Simulation summary

Compound	Symmetry	Case	Method	Remark	Result	measured
PbRhF6	R-3	-	BEEF-vdW	doubtful: it includes the strain energy of another functional's geometry	ΔE_f -1.97 eV atom⁻¹	-
MnFe2Si	P4/mmm	all spins aligned parallel	TASK	-	net magnetic moment μ 0.75 μ_B/atom	MnFe2Si (Fm-3m): saturation moment per atom = 0.55 μB (polycrystal, 3 K, vibrating sample magnetometry)
TaRu7	Fm-3m	-	LDA	-	density of states within about 0.2 eV of the Fermi energy 0.992 states/eV per atom	-
CdSb2	P-3m1	-	r²SCAN	-	volume 28.3 A^3/atom	-
Cs2KInF4	Cm	-	HSE06	-	volume 25.8 A^3/atom	-
Cd2As3I	C2/c	-	PET-OMAD-S+D3(BJ) (machine-learned potential)	-	volume 24.8 A^3/atom	volume = 26.35 Å³/atom (diffraction)
SrY2S3	P-3m1	P3m1 ordering, 33% unlike pairs	HSEsol	doubtful: it includes the strain energy of another functional's geometry	energy relative to the P-3m1 ordering with 33% unlike pairs 4.052 meV/atom	-
Ni5AgIn9	P31m	(0001)-plane biaxial strain: +1%	SOGGA	-	density of states within about 0.4 eV of the Fermi energy 0.326 states/eV per atom	-
VSe	P6_3/mmc	(0001)-plane biaxial strain: +1%	r²SCAN	not the ground state	net magnetic moment μ 1.49 μ_B/atom	-
Li2PbF6	P321	-	HISS	-	calculated E_g (direct) 6.440 eV	-
K3GaF6	I4/m	-	HSE06	-	calculated E_g (direct) 8.350 eV	-
TiPtGa	P6_3/mmc	-	MACE-MPA-0 (machine-learned potential)	-	volume 15.3 A^3/atom	-
InSeI	P3m1	-	LDA	-	volume 28.9 A^3/atom	InSeI (I41/a): volume = 36.45 Å³/atom (diffraction)
Co5Pt4Ni	Pmmm	-	PBEsol	-	ΔE_f -0.05 eV atom⁻¹	-
W3Pb	Pm-3n	-	r²SCAN	-	lattice parameter along the a axis 5.176 Å; ρ_calc 18.18 g cm⁻³; mean distance to the closest neighbouring atom 2.664 Å; shortest Pb–X distance (X in the first shell) 2.893 Å; distance from Pb to its farthest first-shell neighbor 2.893 Å	-
ScCo2C	P6_222	under 5 GPa	mBEEF	-	density of states within about 0.4 eV of the Fermi energy 0.771 states/eV per atom	-